Simulation summary

1. CaBi2 (space group Cmcm), (001) surface, 4.5 Å thin film: r²SCAN+rVV10 computed E_gap 0.00 eV [expt.: bulk CaBi2 (Cmcm): band gap 0 eV (a metal, no gap)]
2. BiSbSe2Te (space group R3m), 2D form, N = 2 layers: HSE06@PBE computed E_gap 0.94 eV [expt.: bulk BiSbSe2Te (phase not stated): band gap 0.3 eV (single crystal, approximate, bulk gap of topological insulator)]
3. NbSe2 (space group P63/mmc), 2D form, N = 4 layers: rVV10 computed E_gap 0.00 eV [expt.: bulk NbSe2 (2H, P63/mmc): band gap 0 eV (a metal, no gap)]
4. alpha-CsReO4, (001) surface, 14.7 Å thin film: r2SCAN computed E_gap 4.51 eV
5. TiIrSi2 (space group Pmn21), (100) surface, 5.9 Å film: r2SCAN computed E_gap 0.00 eV
6. Zn5S3SeTe (space group Imm2), (100) surface, 7.9 Å thin film: LDA computed E_gap 1.48 eV
7. beta-H2NiO2: HSE06 computed E_gap 4.64 eV [expt.: band gap 3.5 eV (powder, UV-Vis diffuse reflectance edge)]
8. Li2TaNbO6 (space group R-3), (11-20) surface, 5.2 Å thin film: HSE06@PBE (remark: doubtful: the cells may differ in a second way, such as a distortion that only some of them made, so their differences needn't come from the stated change) computed E_gap 5.56 eV